Simulation summary

## hexagonal-diamond Ge
optB88-vdW results
cell volume per atom: 24.3 Å^3/atom
experiment: Ge (Fd-3m): volume 22.63 Å³/atom (298 K, diffraction)

## Ca2HgSi (Fm-3m)
HISS+SOC results
cell volume per atom: 25.1 Å^3/atom

## Sc2Au4ZnGa (P4/mmm)
MACE-MPA-0 (machine-learned potential) results
cell volume per atom: 18.1 Å^3/atom

## Al2B3N5 (Imm2)
TM results
cell volume per atom: 7.6 Å^3/atom

## Al2BPAs2 (P3m1)
PBEsol results
cell volume per atom: 19.0 Å^3/atom

## VB2 (R-3m), -1.6% uniaxial strain parallel to [0001]
HSE06 results
cell volume per atom: 8.0 Å^3/atom
experiment: unstrained VB2 (P6/mmm): volume 7.93 Å³/atom (295 K, diffraction)

## CaZrF6 (R-3)
r2SCAN results
cell volume per atom: 19.4 Å^3/atom

## Ca4Au2AsP (P2/m)
PBEsol results
cell volume per atom: 25.9 Å^3/atom

## BaCaSe2 (R-3m)
N12-SX results
cell volume per atom: 31.1 Å^3/atom

## SnI4 (P-43m)
PET-OMAD-S+D3(BJ) (machine-learned potential) results
cell volume per atom: 38.3 Å^3/atom
experiment: SnI4 (Pa-3): volume 46.07 Å³/atom (diffraction)

## TaRuBi (F-43m)
r2SCAN+rVV10 results
cell volume per atom: 20.4 Å^3/atom

## Li2TlBiBr6 (R-3)
r2SCAN results
cell volume per atom: 33.8 Å^3/atom